With PET-OMat-S (machine-learned potential), we obtain for Bi2GeS2Te2 [Imm2] an average volume per atom of 34.3 Å³ per atom.

Calculations on Fe2O9Se3 [P63/m] (+1.5% uniaxial strain along [0001]) with CHGNet 0.3.0 (machine-learned potential) (remark: not the ground state) yield an average volume per atom of 15.6 Å³ per atom. In the lab, unstrained Fe2O9Se3 (P63/m) shows a volume of 14.04 Å³/atom (293 K, diffraction).

With LDA, we obtain for SnSi3C4 [P3m1] (+0.75% biaxial strain in the (0001) plane) a computed smallest direct gap of 2.667 eV.

Calculations on Ti3MoSi3Ge [Pmm2] (-2.4% biaxial strain in the (001) plane) with PBEsol yield a maximum first-shell Ge–neighbour separation r_max of 2.904 Å and a strain along the (001) plane normal of 2.845 %.

Calculations on CoRh [P3m1] with PET-OMat-S (machine-learned potential) (remark: not the ground state) yield an average volume per atom of 12.7 Å³ per atom.

With r²SCAN, we obtain for CoO6Pb2W [C2/m] a net magnetic moment μ of 0.00 μB/atom.

Calculations on a sheet of ReTe2 (on the lattice of WTe2) with PBE yield a net magnetic moment μ of 0.29 μB/atom.

Calculations on paraelectric LiNbO3 (-3% biaxial strain in the (0001) plane) with HSE06@PBE yield a computed smallest direct gap of 4.806 eV. Measurements on unstrained LiNbO3 (R3c) find a smallest direct gap of 4.0 eV (single crystal, 298 K, direct transition).

With r²SCAN, we obtain for BMo [I41/amd] (+2% biaxial strain in the (100) plane) a density of states N(E) averaged over approximately E_F ± 0.2 eV of 0.337 states/eV per atom, an E(ε) − E(0) of 16.00 meV atom⁻¹ and a mean in-plane stress (negative in compression) of 12.11 GPa.

Calculations on PtS2Se2Sn [P2/m] with HSE06 yield a computed smallest direct gap of 1.165 eV.

Calculations on CdInAlO4 [Imma] (+3.38% shear strain between [001] and [100]) with PBE yield an E(ε) − E(0) of 3.535 meV atom⁻¹ and a shear stress of 2.647 GPa.

With HSE06, we obtain for antiperovskite Ca3SnO [Pm-3m] (+1.5% biaxial strain in the (001) plane, other dimensions held) a computed energy gap of 0.38 eV.

Calculations on C6Y [Pm-3m] with rSCAN yield an average volume per atom of 9.3 Å³ per atom.

Calculations on YNbCoAu [Amm2] (+1.5% uniaxial strain along [001], other dimensions held) with PBEsol yield a density of states N(E) averaged over approximately E_F ± 0.2 eV of 0.513 states/eV per atom, an average band velocity magnitude at E_F of 3.458 10⁵ m/s, an E(ε) − E(0) of 1.579 meV atom⁻¹ and a uniaxial stress (tension positive) of 1.971 GPa.

With PBE, we obtain for W2TiVO8 [Immm] (remark: not the ground state) an enthalpy of formation of -2.31 eV per atom.

With PBEsol, we obtain for a sheet of WReO6 (remark: doubtful) an electron work function of 6.69 eV.

With r²SCAN, we obtain for Nb2S5 [P2/m] a computed energy gap of 0.00 eV.

Calculations on SnOS [P4/nmm] with PBEsol yield an average volume per atom of 15.6 Å³ per atom.

With PBE+D3(BJ), we obtain for a sheet of Sn3MgO4 (remark: doubtful) a conduction band minimum below the vacuum level of 2.07 eV.

With PBEsol, we obtain for Ge6Si5Ta [P-4m2] (at 4 GPa) an average volume per atom of 20.8 Å³ per atom.

Calculations on stage-1 C6Li (-1.5% biaxial strain in the (0001) plane) with PBEsol yield an average volume per atom of 8.2 Å³ per atom.

Calculations on C4Cr3Nb [Pmmm] with PET-OMat-S (machine-learned potential) yield a compression modulus of 227 GPa.

With GFN1-xTB (tight binding), we obtain for ordered AlP0.75As0.25 [Amm2] (-1% biaxial strain in the (001) plane) an average volume per atom of 21.2 Å³ per atom.

With LDA, we obtain for ordered AlP0.5As0.5 [Pmn21] (remark: doubtful) an effective mass of electrons of 0.31 m0.

With SevenNet-l3i5 (machine-learned potential), we obtain for F2HfO2Sr [R3m] a compression modulus of 120 GPa.

With PBE, we obtain for Rh a density of states N(E) averaged over approximately E_F ± 0.2 eV of 1.401 states/eV per atom, an average band velocity magnitude at E_F of 5.780 10⁵ m/s, a directionally averaged bare plasma frequency of 9.833 eV and a directionally averaged resistivity–mean free path product of 3.294 10⁻¹⁶ Ω m². Measurements on it find a plasma energy of 5.19 eV (from infrared Drude fit, optical). Measurements on Rh (Fm-3m) find a product of resistivity and mean free path of 4.5 10⁻¹⁶ Ω m² (film, by Fuchs' model, Fuchs-Sondheimer fit of resistivity against thickness).

Calculations on PtSiV [F-43m] (on the lattice of VCoSi) with PBEsol (remark: doubtful) yield a net magnetic moment μ of 0.20 μB/atom.

With RPBE, we obtain for B4CoFe3 [Pm] (-1.5% uniaxial strain along [010]) a density of states N(E) averaged over approximately E_F ± 0.2 eV of 0.668 states/eV per atom, a spin polarization near the Fermi level of -65.33 % and a highest spin magnetic moment among all atomic sites of 1.374 μB.

With PBE, we obtain for Si2Sn [I4/mmm] a crystal density of 4.898 g/cc, an average distance from each atom to its closest neighbor of 2.686 Å, an a-axis length of 3.366 Å, a lattice parameter c of 10.47 Å and a shortest Sn–X distance (X any atom) of 3.025 Å.

With revPBE+D3, we obtain for antifluorite Li2Te (-1.5% uniaxial strain along [001]) an E(ε) − E(0) of 0.650 meV atom⁻¹ and a uniaxial stress (tension positive) of -0.608 GPa.

With MACE-MPA-0 (machine-learned potential), we obtain for BeHg2O5Zn2 [C2/m] a Voigt–Reuss–Hill shear modulus of 26.68 GPa and a VRH-averaged elastic modulus E of 70.40 GPa.

Calculations on PPbPt2Y [P4/nmm] with LDA (remark: doubtful: it includes the strain energy of another functional's geometry) yield an enthalpy of formation of -0.63 eV per atom.